Hole mobility at 300 K: theory against experiment

CdAs2 (I4122). Calculations give 102.5 cm²/(V s) with PBEsol on HSE06 bands+SOC. Experiment gives 100 cm²/(V s) (300 K).

rock-salt PbTe (Fm-3m). Calculations give 854 cm²/(V s) with AMSET without the carriers' screening of phonons (r²SCAN's bands fitted to HSE06's, with spin-orbit coupling). In the lab it is 840 cm²/(V s) (300 K, p-type) and 750 cm²/(V s) (halite, 298 K).

antifluorite Mg2Si. Calculations give 157.6 cm²/(V s) with PBEsol on HSE06 bands+SOC. Measurements give 65 cm²/(V s) (300 K, Hall mobility) and 70 cm²/(V s) (antifluorite, 298 K).

zinc-blende ZnSe (F-43m). Calculations give 77.03 cm²/(V s) with PBEsol on HSE06 bands+SOC. Measurements give 28 cm²/(V s) (298 K) and 50 cm²/(V s) (295 K, drift mobility, time of flight).

BiCuOSe (P4/nmm). Calculations give 19 cm²/(V s) with AMSET without the carriers' screening of phonons (r²SCAN's bands fitted to HSE06's, with spin-orbit coupling). Measurements give 8.81 cm²/(V s) (polycrystal, 97.5% dense, 1.1e+18 carriers per cm³, 295 K, Hall mobility, AC Hall effect).

chalcopyrite-type ZnSiP2. Calculations give 366.4 cm²/(V s) with PBEsol on HSE06 bands+SOC. Experiment gives 25 cm²/(V s) (295 K).